Simulation summary

With r2SCAN, we obtain for ordered Hf₀.₅Ti₀.₅N [I4₁/amd, no. 141] an elastic tensor component C11 of 594 GPa, an elastic tensor component C12 of 127 GPa, an elastic tensor component C13 of 123 GPa, an elastic tensor component C33 of 576 GPa, an elastic tensor component C44 of 147 GPa and an elastic tensor component C66 of 151 GPa.
With r2SCAN+rVV10, we obtain for RbPtPaS₃ [Cmcm, no. 63] an effective hole mass parallel to a of 0.59 m_e, a hole effective mass along the c axis of 3.8 m_e and a hole mass along the b-axis of 33 m_e.
Calculations on KNaAl₂O(AsO₄)₂ [Pnma, no. 62] with r2SCAN yield a mean K Bader volume of 20.4 Å^3, a mean Na Bader volume of 9.1 Å^3, a mean Al Bader volume of 3.2 Å^3, a mean As Bader volume of 7.6 Å^3 and a mean O Bader volume of 15.5 Å^3.
Calculations on LaAl₃Ge₃ [R3̄, no. 148] with r2SCAN yield an ε2^inter(3 eV) of 22 and an ε2^inter(5 eV) of 10.
With r2SCAN, we obtain for HfZn₃ [R3̄m, no. 166] a N_5d(EF) of Hf in states/(eV·Hf atom) of 1.01 and a N_3d(EF) of Zn in states/(eV·Zn atom) of 0.014.
With r2SCAN, we obtain for ScPtSi₃ [P2/m, no. 10] a scandium 3d occupation number per atom of 1.9, a mean energy of the filled scandium 3d states measured from the Fermi level of -2.23 eV, a platinum 5d occupation number per atom of 8.9, a mean energy of the filled platinum 5d states measured from the Fermi level of -5.14 eV, a silicon 3p occupation number per atom of 2.9 and a mean energy of the filled silicon 3p states measured from the Fermi level of -4.33 eV.
Calculations on ordered Cu₃In₀.₅Ga₀.₅ [Pmm2, no. 25] with r2SCAN yield a N_3d(EF) of Cu in states/(eV·Cu atom) of 0.11, a N_5s(EF) of In in states/(eV·In atom) of 0.099, a N_5p(EF) of In in states/(eV·In atom) of 0.48, a N_4s(EF) of Ga in states/(eV·Ga atom) of 0.10 and a N_4p(EF) of Ga in states/(eV·Ga atom) of 0.47.
Calculations on B-type Ho₂Si₂O₇ with r2SCAN yield a V/N of 12 Å^3/atom. Measurements on Ho2Si2O7 (P-1) find a volume of 11.91 Å³/atom (diffraction).
Calculations on Tl3NdPm2Te6 [C2/m] with r2SCAN+rVV10 shifted to the HSE06 gap yield a long-wavelength index of refraction of 3.00, an optical permittivity ε_opt of 8.98, a refractive index n (λ = 589 nm) of 3.53, a zero-frequency electronic birefringence Δn(0) of 0.022, an optical birefringence at 589 nm of 0.017 and a direct absorption onset at α = 1 μm⁻¹ of 2.22 eV.
Calculations on CrZn₈ [I4/mmm, no. 139] with r2SCAN yield an elastic tensor component C11 of 139 GPa, an elastic tensor component C12 of 69.4 GPa, an elastic tensor component C13 of 76.9 GPa, an elastic tensor component C33 of 140 GPa, an elastic tensor component C44 of 49.8 GPa and an elastic tensor component C66 of 33.2 GPa.
Calculations on La₂Ni₃AlGe₄ [P4̄m2, no. 115] with r2SCAN yield a formation energy per atom of -0.7 eV/atom.
With HSE06, we obtain for C₃H₇N₁₁O₂ [Cc, no. 9] a computed Eg of 2.2 eV.
Calculations on CaIrAl₂ [Pnma, no. 62] with r2SCAN yield a ⟨q_Bader⟩(Ca) of 1.35 e, a ⟨q_Bader⟩(Ir) of -4.39 e and a ⟨q_Bader⟩(Al) of 1.52 e.
With r2SCAN+U, we obtain for NaPb₂PuCl₈ [P2/m, no. 10] a magnetic moment per atom of 0.4 μB/atom.
Calculations on LaAu3Al [P63/mmc] with r2SCAN yield a perceptual lightness L* of 81, an a* coordinate in CIELAB color space of 2, a b* of 5 and a chroma (C*ab) of 5.
With r2SCAN shifted to the HSE06 gap + spin-orbit coupling, we obtain for RbP₂IO₈ [C2/m, no. 12] a long-wavelength index of refraction of 1.90, an optical permittivity ε_opt of 3.61, a refractive index n (λ = 589 nm) of 1.99, a zero-frequency electronic birefringence Δn(0) of 0.105, an optical birefringence at 589 nm of 0.134 and an Abbe number of 13.
With r2SCAN, we obtain for TaCo₂Ir [P4/mmm, no. 123] a NN Co–Ir separation of 2.63 angstrom and a NN Ta–Co separation of 2.63 angstrom.
Calculations on C13H12N4O3S [P21/m] with r2SCAN+rVV10 shifted to the HSE06 gap yield a b-axis refractive index at 589 nm of 1.54, an index of refraction at 43° to the a-axis for a wavelength of 589 nm of 1.98 and a refractive index at 35° from [001] at a wavelength of 589 nm of 2.75.
With r2SCAN+U, we obtain for CeUVO6 [P-31c] a conduction-band effective mass of 31.00 m_e.
With r2SCAN, we obtain for ScHf₃ [P6₃/mmc, no. 194] an ε2^inter(0.5 eV) of 44, an ε2^inter(0.75 eV) of 33, an ε2^inter(1 eV) of 39, an ε2^inter(1.25 eV) of 29, an ε2^inter(1.5 eV) of 23 and an ε2^inter(2 eV) of 21.
Calculations on Zr₄NSe₅ [C2/m, no. 12] with r2SCAN yield a mean imaginary part of the interband dielectric function from 800 to 2500 nm of 6.1.
With r2SCAN, we obtain for SrMn₆Ge₆ [Cmmm, no. 65] a bulk modulus of 62 GPa.
With r2SCAN, we obtain for K₄Ag₃F₁₀ [I4/mmm, no. 139] a V/N of 17 Å^3/atom.
With r2SCAN+U, we obtain for SrCoSeO6 [C2] a formation energy per atom of -1.5 eV/atom.